DFT results

Crystal, Symmetry, System, Theory, Remark, Result, expt.
In2GaN3, P3m1, "neutral H interstitial, 36-atom cell", PBEsol, -, greatest distance moved by any host atom 0.547 angstrom, -
Hf2ZrTiO8, "I-42m, #121", "neutral V_O (4-fold site), 24-atom cell", PBE, -, greatest distance moved by any host atom 0.185 angstrom, -
W4Al4Bi3Sb, "Imm2, #44", -, PBE, -, average distance between Sb and its 10 nearest neighbours 2.910 angstrom, -
KNaLa2Ti4O12, "Imm2, #44", -, MACE-MPA-0 (machine-learned potential), -, "highest zone-center phonon frequency of the computed cell 803.2 cm-1; E_mix (ref. KLaTi2O6 and NaLaTi2O6, both Amm2) 1.189 meV/atom", -
Y2AlN3, "R3, #146", "neutral V_Al (site 2 of 2), 24-atom cell, from the pure elements", WC, doubtful: it includes the strain energy of another functional's geometry, ΔEf 7.64 eV, -
Na3ScCl6, "P21/c, #14", "(010) facet, 10.8 Å film", PBE, -, surface formation energy 0.25 J/m2, -
corundum-type gallium sesquioxide, -, -, LDA, -, ⟨ε∞⟩ 4.249; long-wavelength refractive index n∞ averaged over polarisation directions 2.061; ne − no -0.032, "electronic permittivity 3.69 (α, corundum); Ga2O3 (R-3c): refractive index 2.01 (film, 269 nm, at 633 nm, spectroscopic ellipsometry)"
Mg2LuB6, Cmmm, -, revPBE, doubtful: it includes the strain energy of another functional's geometry, formation energy from the elements -0.32 eV/atom, -
B2NP, "R3m, #160", "(11-20) facet, 8.7 Å film", vdW-DF2, doubtful: it includes the strain energy of another functional's geometry, surface formation energy 0.30 J/m2, -
TiCrAlC, P-3m1, "(10-10) surface, 10.3 Å film", MACE-MPA-0 (machine-learned potential), -, surface formation energy 2.68 J/m2, -
NaSnP, P63mc, "neutral Sn interstitial, 24-atom cell", HSE06@PBE, -, calculated widest DOS gap near the Fermi level EF 0.653 eV; calculated highest occupied to lowest unoccupied eigenvalue gap 0.653 eV, "undoped NaSnP (P63mc): band gap 0.95 eV (powder, diffuse reflectance)"
arsenopyrite-type cobalt diantimonide, -, "(001) facet, 11.7 Å film", PBE, -, average nearest-neighbor distance ⟨dNN⟩ 2.496 angstrom; slab thickness d between the centres of the outermost atoms 9.635 angstrom; shortest interatomic distance d_min 2.451 angstrom, -
PtAgCu3, "R3m, #160", -, EAM (force field), -, cell volume per atom 13.5 A^3/atom, -
CuInSSe, "Cc, #9", -, PBE, -, lattice constant a 8.092 angstrom; b-axis lattice constant 8.100 angstrom; unit cell dimension c 7.033 angstrom; mass density 5.094 g/cc; average nearest-neighbor distance ⟨dNN⟩ 2.404 angstrom; conventional unit cell angle β 125.1 deg, -
B1 yttrium(III) nitride, -, "(001) facet, 9.8 Å film", WC, -, calculated bandgap 0.19 eV, bulk YN (Fm-3m): band gap 1.5 eV
In2AlAs2Sb, Imm2, "(100) surface, 4.3 Å film", WC, -, IP 5.07 eV, -
copper monoxide, "P42/mmc, #131", "(101) facet, 5.0 Å film", BLYP, -, vacuum work function 5.47 eV, CuO (C2/c): work function 5.34 eV (photoemission)
Si3GeSn2, "Imm2, #44", "(100) facet, 8.2 Å film, hydrogen-capped", PBE, -, IP 4.51 eV, -
ordered Hf0.5Ti0.5Si, "Pmn21, #31", "Ge_Si (next to 3 Hf, 2 Si and 4 Ti), 1 in 16", PET-MAD-S 1.6 (machine-learned potential), -, ΔE_sub 0.37 eV, -
lanthanum orthotantalate, "C2/m, #12", "(110) facet, 7.7 Å film", revPBE, -, IP 6.02 eV, -
ordered Ga0.5Al0.5N, "P3m1, #156", "(11-20) facet, 9.4 Å film", HSE06@PBE, -, IP 6.72 eV, -
fcc gold, -, "Al_Au, 1 in 27", PBEsol, -, ΔE_sub -1.29 eV, -
Sr2Ca2SiGe, "Pmn21, #31", -, PBE, -, me* 0.19 m_e, -
thortveitite-type manganese(II) pyrovanadate, -, -, r2SCAN+rVV10, not the ground state, calculated bandgap 0.43 eV, "band gap 1.75 eV (beta, monoclinic thortveitite-like, powder, UV-vis diffuse reflectance)"
Sr2HfZrO6, I4/m, -, PBEsol, -, lattice constant a 5.725 angstrom; unit cell dimension c 8.297 angstrom, -
CsRbSnI6, "F-43m, #216", -, PBEsol, -, formation energy from the elements -1.11 eV/atom, -
GaAlPSb, R3m, "(11-20) surface, 6.2 Å film", PBE, -, surface formation energy 0.57 J/m2, -
YInN2, "P4/nmm, #129", "(100) facet, 8.6 Å film", rSCAN, -, electron affinity (EA) 3.80 eV, -
Ruddlesden-Popper dibarium stannate, "I4/mmm, #139", -, rigid-ion Morse (force field), -, cell volume per atom 16.4 A^3/atom, volume 16.17 Å³/atom (diffraction)
In4Y2ScAlN8, "P3m1, #156", -, PBEsol, -, hole effective mass (harmonic mean over directions) 0.570 m_e, -
c-elemental silicon, -, "Sb_Si, 1.85% Sb", GFN1-xTB (tight binding), -, calculated widest DOS gap near the Fermi level EF 0.397 eV; calculated highest occupied to lowest unoccupied eigenvalue gap 0.000 eV, "undoped Si (cubic, Fd-3m): band gap 1.12 eV (298 K)"
orthorhombic platinum monosilicide, -, "Sb_Si, 12.5% Sb", PBEsol, -, lattice constant a 5.735 angstrom; b-axis lattice constant 3.648 angstrom; unit cell dimension c 5.969 angstrom; average nearest-neighbor distance at the 8-coordinate dopant site 2.760 angstrom; change in cell volume per atom 4.828 %, -